According to r2SCAN, a Cd atom occupying a Ga lattice site in MgGa2SiN4 [I-42m] (1 of 10 replaced) has a theoretical largest energy gap near the Fermi level of 2.853 eV and a theoretical E_LUMO − E_HOMO of 0.064 eV.
According to PBEsol, a Zn atom occupying a Li lattice site in lithium indium double tungstate [C2/c] (1 of 4 replaced) has a theoretical largest energy gap near the Fermi level of 3.046 eV and a theoretical E_LUMO − E_HOMO of 0.000 eV.
According to r2SCANh, a neutral Eu-on-Mg antisite defect in europium magnesium hydride (EuMg2H6) [P4/mmm] (periodic cell with 36 atoms) has a theoretical largest energy gap near the Fermi level of 0.879 eV, a theoretical E_LUMO − E_HOMO of 0.879 eV, a net spin magnetisation per cell of 35 μ_B and a largest on-site spin moment of 6.824 μ_B.
According to HSE06, a neutral Fr monovacancy in francium potassium gold phosphide (FrKAu4P2) [I-4m2] (periodic cell with 32 atoms) has a theoretical largest energy gap near the Fermi level of 1.751 eV and a theoretical E_LUMO − E_HOMO of 0.000 eV.
According to PBEsol, a Te atom occupying a Se lattice site (site 1 of 5) in Mg2Cd4SSe5 [Pm] (1 of 10 replaced) has a theoretical largest energy gap near the Fermi level of 1.028 eV and a theoretical E_LUMO − E_HOMO of 1.028 eV.
At the r2SCAN+D4 level, the neutral Zn self-interstitial in Cd5ZnS5Te [P3m1] (periodic cell with 36 atoms) shows a theoretical largest energy gap near the Fermi level of 0.401 eV and a theoretical E_LUMO − E_HOMO of 0.401 eV.
According to HSE06, a neutral P monovacancy (site 5 of 6) in indium gallium aluminum phosphide (In3GaAl2P6) [Pm] (periodic cell with 24 atoms) (remark: doubtful: a missing or small moment may come from starting with too little spin, or none) has a theoretical largest energy gap near the Fermi level of 0.958 eV, a theoretical E_LUMO − E_HOMO of 0.000 eV, a net spin magnetisation per cell of 0.000 μ_B and a largest on-site spin moment of 0.000 μ_B.
According to HSE06, Cu2GeO3 [Cc] has a theoretical largest energy gap near the Fermi level of 1.691 eV and a theoretical E_LUMO − E_HOMO of 1.691 eV.
At the CAM-B3LYP level, tetragonal tungstia [P4/ncc] shows a theoretical largest energy gap near the Fermi level of 4.580 eV and a theoretical E_LUMO − E_HOMO of 4.580 eV. Measurements on WO3 (P21/c) find a band gap of 2.6 eV.
At the HSE06 level, a neutral Ar interstitial in strontium calcium antimonide (SrCa8Sb6) [R-3] (periodic cell with 30 atoms) shows a theoretical largest energy gap near the Fermi level of 1.542 eV and a theoretical E_LUMO − E_HOMO of 1.542 eV.
According to PBEsol, a Ta atom occupying a vanadium lattice site (4-fold site) in scandium vanadium oxide (Sc2VO5) [I-4] (1 of 5 replaced) has a theoretical largest energy gap near the Fermi level of 2.101 eV and a theoretical E_LUMO − E_HOMO of 0.077 eV.
According to r2SCAN, a B atom occupying an Al lattice site (site 1 of 3) in gallium aluminum arsenide (GaAl5As6) [C222] (1 of 10 replaced) has a theoretical largest energy gap near the Fermi level of 1.456 eV and a theoretical E_LUMO − E_HOMO of 1.456 eV.
According to BLYP+D3, AgAlO2 [I-42d] has a theoretical largest energy gap near the Fermi level of 0.886 eV and a theoretical E_LUMO − E_HOMO of 0.886 eV. In the lab, AgAlO2 (Pna21) shows a band gap of 2.83 eV.
According to GAM, a neutral S vacancy (next to 2 Al, 1 Cd and 1 Cu) in CuCdAlS3 [Cm] (36-atom cell) has a theoretical largest energy gap near the Fermi level of 0.695 eV and a theoretical E_LUMO − E_HOMO of 0.695 eV.
At the HSE06 level, a neutral vanadium-on-Sr antisite defect in strontium aluminum vanadium oxide (SrAlVO5) [C2/c] (periodic cell with 32 atoms) shows a theoretical largest energy gap near the Fermi level of 1.889 eV, a theoretical E_LUMO − E_HOMO of 1.889 eV and a net spin magnetisation per cell of 3 μ_B.
At the HSE06 level, a Li atom occupying a Zn lattice site (site 1 of 4) in Zn6SeTe5 [Pmm2] (1 of 12 replaced) shows a theoretical largest energy gap near the Fermi level of 1.895 eV and a theoretical E_LUMO − E_HOMO of 0.000 eV.
At the HSE06 level, a neutral N monovacancy in GaAl4NAs4 [Cm] (periodic cell with 50 atoms) (remark: doubtful) shows a theoretical largest energy gap near the Fermi level of 0.455 eV.
According to GW (G0W0@r2SCAN), potassium indium bromide (K4InBr5) [I4/m] has a theoretical largest energy gap near the Fermi level of 4.920 eV and a theoretical E_LUMO − E_HOMO of 4.920 eV.
According to GW (G0W0@r2SCAN), sodium mercury selenide (Na2HgSe2) [I4/mmm] has a theoretical largest energy gap near the Fermi level of 2.666 eV and a theoretical E_LUMO − E_HOMO of 2.666 eV.
At the HSE06 level, MgCdZn2O4 [Pmm2] shows a theoretical largest energy gap near the Fermi level of 2.327 eV and a theoretical E_LUMO − E_HOMO of 2.327 eV.
According to DD-PBE0, Mg2Zn3S4Se [I-4m2] has a theoretical largest energy gap near the Fermi level of 3.884 eV and a theoretical E_LUMO − E_HOMO of 3.884 eV.
At the HSE06 level, a two-dimensional crystal of Hf3Zr2S2Se8 shows a theoretical largest energy gap near the Fermi level of 1.389 eV and a theoretical E_LUMO − E_HOMO of 1.389 eV.
According to HSE06, Te substituting for Ga in chalcopyrite AgGaSe2 [I-42d] (10% Te) has a theoretical largest energy gap near the Fermi level of 0.951 eV, a theoretical E_LUMO − E_HOMO of 0.951 eV, a net spin magnetisation per cell of 1 μ_B and a largest on-site spin moment of 0.290 μ_B. Measurements on undoped AgGaSe2 (I-42d) find a band gap of 1.76 eV (powder, room-temperature reflectance).
According to HSE06, a neutral S monovacancy (site 2 of 2) in Ge7S2Se3Te2 [Cm] (periodic cell with 42 atoms) has a theoretical largest energy gap near the Fermi level of 0.258 eV and a theoretical E_LUMO − E_HOMO of 0.258 eV.
According to r2SCAN, an In atom occupying a Cd lattice site in francium cadmium chloride (FrCdCl3) [Pm-3m] (1 of 8 replaced) has a theoretical largest energy gap near the Fermi level of 1.947 eV and a theoretical E_LUMO − E_HOMO of 0.000 eV.
At the r2SCAN-L level, Cs2SnCl2At2 [I4/mmm] shows a theoretical largest energy gap near the Fermi level of 1.753 eV and a theoretical E_LUMO − E_HOMO of 1.753 eV.
At the PBEsol level, a Pb atom occupying a Sn lattice site (site 2 of 2) in magnesium mercury tin phosphide (MgHgSn2P4) [I-4] (1 of 8 replaced) shows a theoretical largest energy gap near the Fermi level of 0.396 eV and a theoretical E_LUMO − E_HOMO of 0.396 eV.
At the HISS level, a neutral Cu interstitial in Ra2LaOsO6 [Fm-3m] (30-atom cell) (remark: not the ground state; doubtful) shows a theoretical largest energy gap near the Fermi level of 2.090 eV.
At the HSE06 level, a neutral O monovacancy (site 8 of 8) in BiTeO4 [Cc] (periodic cell with 24 atoms) shows a theoretical largest energy gap near the Fermi level of 2.837 eV and a theoretical E_LUMO − E_HOMO of 2.837 eV.
At the HSE06 level, ThCoSb [F-43m] shows a theoretical largest energy gap near the Fermi level of 1.143 eV and a theoretical E_LUMO − E_HOMO of 1.143 eV.
At the DSH level, In4Al2P3As3 [P3m1] shows a theoretical largest energy gap near the Fermi level of 1.528 eV and a theoretical E_LUMO − E_HOMO of 1.528 eV.
According to GW (G0W0@r2SCAN), a Sb atom occupying a Ge lattice site in melilite-type Sr2MnGe2OS6 (1 of 8 replaced) (remark: not the ground state; doubtful) has a theoretical largest energy gap near the Fermi level of 1.645 eV. When undoped Sr2MnGe2OS6 (P-421m) is measured, the band gap is 3.2 eV (powder, diffuse reflectance).